Simulation summary

* monoclinic Zr3TaS8 (P2/m): PBE+D3(BJ) ΔEf -1.54 eV per atom
* orthorhombic ordered Ta0.5Nb0.5C (Imm2): DFT-PBEsol density of electronic states g(E) within roughly 0.4 eV on either side of the Fermi level 0.739 states/eV per atom, energy relative to the ordered P-6m2 structure -0.372 meV atom⁻¹
* tetragonal RbLiBa2Cl6 (P4/mmm), at p = 3 GPa: PW91 electron band mass 0.52 m_e
* orthorhombic ScHfMo2Ga2 (Amm2), +1.5% uniaxial deformation along [010]: DFT-PBE (remark: doubtful: the average over energy may be far from the value at the Fermi level itself, and can even change the other way) density of electronic states g(E) within roughly 0.4 eV on either side of the Fermi level 0.711 states/eV per atom
* TaNbP2 (C2): DFT-PBEsol unit-cell parameter a 4.685 Å, b-axis length 11.29 Å, cell parameter along the c axis 9.371 Å, density 9.002 g/cc, average nearest-neighbor distance 2.513 Å, conventional-cell β 90.00 deg
* cubic LaAg (Pm-3m): DFT-PBEsol ΔEf -0.22 eV per atom
* orthorhombic Gd5Re2B2C5 (Cmmm): PBE+U net spin moment 2.53 Bohr magnetons per atom
* wurtzite aluminum nitride, +1.5% equibiaxial strain in (0001), other strain components zero: GW (G0W0 from PBEsol) theoretical minimum direct band gap 5.430 eV [lab value: unstrained AlN (P63mc): band gap = 6.28 eV]
* rhombohedral Hf4WC5 (R-3m), +1.6% uniaxial deformation along [0001]: DFT-PBEsol mean transverse strain ε_trans -0.366 %
* hexagonal WMoS2Se2 (P-6m2), (0001) biaxial strain, ε = +1%: r2SCAN+D3(BJ)-ATM theoretical energy gap 0.69 eV [lab value: WMoS2Se2 (alloy, P63/mmc): optical gap = 1.74 eV (nanostructure, UV-Vis absorbance)]
* tetragonal Ba2HfPbO6 (P4/mmm), (001) biaxial strain, ε = +1.5%: DFT-PBEsol electron band mass 0.19 m_e
* trigonal W3TiS6Se2 (P3m1): PBE+D3(BJ) ΔEf -0.92 eV per atom
* tetragonal YBaCuMnO5 (P4mm): PET-OMat-S (machine-learned potential) shear modulus (VRH average) 50.47 GPa, isotropic Young's modulus in the Voigt–Reuss–Hill (VRH) scheme 130.3 GPa, c11 221.3 GPa, c12 147.9 GPa, c13 70.99 GPa, c33 86.37 GPa
* h-BN (P63/mmc): GLLB-SC electron band mass 0.67 m_e
* tetragonal ordered In0.5Sc0.5N (P4/mmm), in the YScN2 lattice: DFT-PBEsol average nearest-neighbor distance 2.337 Å, mean distance d_avg of the 6 nearest atoms from the In site 2.341 Å
* trigonal Al5BN6 (P3m1): rev-vdW-DF2 (remark: doubtful: it includes the strain energy of another functional's geometry) ΔEf -1.38 eV per atom